formula & space group & case & functional & min. E_g^dir (G0W0, HSE06 start) [eV] & difference between the lowest direct and fundamental band gaps (E_dir − E_g) from G₀W₀ on top of HSE06 [eV] & lab value \\
\hline
tetradymite-type Sb2Te2Se & R-3m & start: HSE06 & G₀W₀@HSE06 & 0.29 & 0.00 & band gap 0.34 eV (296 K, optical transmission) \\